First-principles data

SevenNet-0 (machine-learned potential) gives Al₆SbAs₄P [Cm, no. 8] a bulk modulus K of 68 GPa.
PBEsol+D3 gives BiAgPCl [R3m, no. 160] a bulk modulus K of 65 GPa.
MACE-MPA-0 (machine-learned potential) predicts that In₂GaScO₆ [R3, no. 146] has a bulk modulus K of 159 GPa.
MACE-MPA-0+D3(BJ) (machine-learned potential) predicts that Al₆Sb₅P [Cm, no. 8] has a bulk modulus K of 63 GPa.
PBEsol predicts that Sn₂SiGeO₈ [Pmmm, no. 47] has a bulk modulus K of 216 GPa.
SevenNet-0 (machine-learned potential) predicts that Zr₂Nb₂HfN₅ [Cm, no. 8] has a bulk modulus K of 289 GPa.
PBE predicts that cadmium oxide [Fm3̄m, no. 225] has a bulk modulus K of 126 GPa. Measurements on it find a bulk modulus of 150 GPa (powder, high-pressure X-ray diffraction).
PET-OMAD-S (machine-learned potential) gives TiHfSi₄ [Amm2, no. 38] a bulk modulus K of 133 GPa.
PET-OMat-S (machine-learned potential) predicts that InAl₂B₃Sb₃As₃ [Cm, no. 8] has a bulk modulus K of 60 GPa.
PET-OMat-S (machine-learned potential) gives SnNiAuIn [P3m1, no. 156] a bulk modulus K of 86 GPa.
r2SCAN predicts that Rb5Ca2As3 [I4/mmm] has a bulk modulus K of 21 GPa.
PBE gives ScLu₃S₄ [Pm3̄m, no. 221] a bulk modulus K of 101 GPa.
MACE-MPA-0+D3(BJ) (machine-learned potential) gives Mg2GeO4 [I-42d] a bulk modulus K of 82 GPa. Experiment gives Mg2GeO4 (olivine, Pnma) a bulk modulus of 120 GPa (single crystal, 298 K, adiabatic).
PBEsol gives Al₂GaInSbAs₃ [Pm, no. 6] a bulk modulus K of 60 GPa.
EAM (force field) predicts that AlCu₂Ni [P3m1, no. 156] has a bulk modulus K of 73 GPa.
PET-OMAD-S (machine-learned potential) gives Ga₂PAs [C2, no. 5] a bulk modulus K of 71 GPa.
MACE-MPA-0 (machine-learned potential) predicts that Ga₅P₂As₂Sb [R3m, no. 160] has a bulk modulus K of 64 GPa.
PET-OMat-S (machine-learned potential) predicts that Cd4TeS3 [P-43m] has a bulk modulus K of 47 GPa.
PBE gives spinel cadmium indate a bulk modulus K of 126 GPa.
MACE-MPA-0 (machine-learned potential) predicts that ScInGaN3 [P3m1] has a bulk modulus K of 187 GPa.
GFN1-xTB (tight binding) gives NaCl-type gallium arsenide a bulk modulus K of 70 GPa. Experiment gives GaAs (zincblende, F-43m) a bulk modulus of 74.8 GPa.
EAM (force field) predicts that Au₂NiPd [P4/mmm, no. 123] has a bulk modulus K of 162 GPa.
PBEsol predicts that Sn₃SiC₄ [P4̄3m, no. 215] has a bulk modulus K of 154 GPa.
PET-OMAD-S (machine-learned potential) gives SnBaGe₂ [Cmcm, no. 63] a bulk modulus K of 36 GPa.